Simulation summary

* LuVBi2 intermetallic [P21/m]: r2SCAN+rVV10 largest atomic moment 2.17 μB, magnetisation 0.00 T, size of the spin polarisation at Fermi level 0.00 %
* Cu5O4F [P21/m]: r2SCAN volume 12.4 Å³/atom
* Na2SiH6 [P-3m1]: HSE06 calculated least direct gap 2.52 eV
* AuGe2BO6 [P1]: r2SCAN net magnetic moment 0.00 μB/atom
* LaAu2InO4 [Cmcm]: r2SCAN formation energy -1.71 eV/atom
* LiBC [P63/mmc]: r2SCAN net magnetic moment 0.00 μB/atom
* copper zirconium oxide (Cu3ZrO4) [P1]: r2SCAN net magnetic moment 0.03 μB/atom
* magnesium tungsten oxide (Mg2WO5) [P-1], no spin: r2SCAN+U formation energy -2.67 eV/atom
* Ba2LuO3(O2) [Cm]: r2SCAN density 6.62 g/cm³, energy above competing phases 109 meV/atom, cohesive energy 5.46 eV/atom
* Ba3MgTe4 [P21/m]: r2SCAN+rVV10 formation energy -1.83 eV/atom
* YBiIn2O6 [P31m]: r2SCAN+rVV10 formation energy -2.23 eV/atom
* cobalt silicide (Co5Si3) [P63/mcm], double counting: fixed, bands: pbesol, kelvin: 600: PBEsol+DMFT at 600 K with a fixed double counting magnetic ions' share of the states at the poorer edge of the gap by DMFT, taken as 0 if there is no gap or a wide band sets it 0.00 %
* HgSiI2F6 [P-1]: r2SCAN calculated band gap 2.10 eV
* cristobalite-type BPO4: r2SCAN electronic permittivity by r2SCAN 2.53; vs expt.: electronic permittivity 2.7 (tetragonal I-4, single crystal, in the basal plane, 300 K, FTIR reflectivity)
* vanadium copper silicide (VCuSi) [Pmma]: r2SCAN volume 12.6 Å³/atom
* GaSnNO4 [Pmn21]: r2SCAN+rVV10 volume 12.3 Å³/atom
* YAu2O4 [C2/c]: r2SCAN volume 12.9 Å³/atom
* rhodium platinum indium antimonide (Rh3PtIn2Sb2) [P2/m]: r2SCAN density 10.46 g/cm³, energy above competing phases 49 meV/atom, cohesive energy 4.49 eV/atom, states at Fermi level 0.44 per eV per atom
* lanthanum iron nickel silicide (La2FeNiSi2) [P-4m2], double counting: fixed, kelvin: 600: PBEsol+DMFT at 600 K with a fixed double counting magnetic ions' share of the states at the poorer edge of the gap by DMFT, taken as 0 if there is no gap or a wide band sets it 0.00 %
* LiBiS2 [P-3m1]: r2SCAN+rVV10 formation energy -0.83 eV/atom
* V6InSn intermetallic [Pmma]: r2SCAN bulk modulus 118 GPa
* Co2Ni3 [I4/mmm]: r2SCAN gain of a spin spiral over the lowest collinear order 0.0 meV per magnetic atom, share of a twist's cost that competing couplings take away 0.00 %, angle from collinear of the spiral's nearest spins that turn 0.00 °, twist of the spin spiral 0 ° per nm
* Ra2BaIrO6 [I4/m]: r2SCAN (remark: the magnetic order is undecided) largest atomic moment 1.20 μB, magnetisation 0.04 T, lead of parallel spins over the best other order -30 meV per magnetic atom
* Rb3AsTeSeS2 [Pnma], (001) facet: r2SCAN surface energy 0.19 J/m2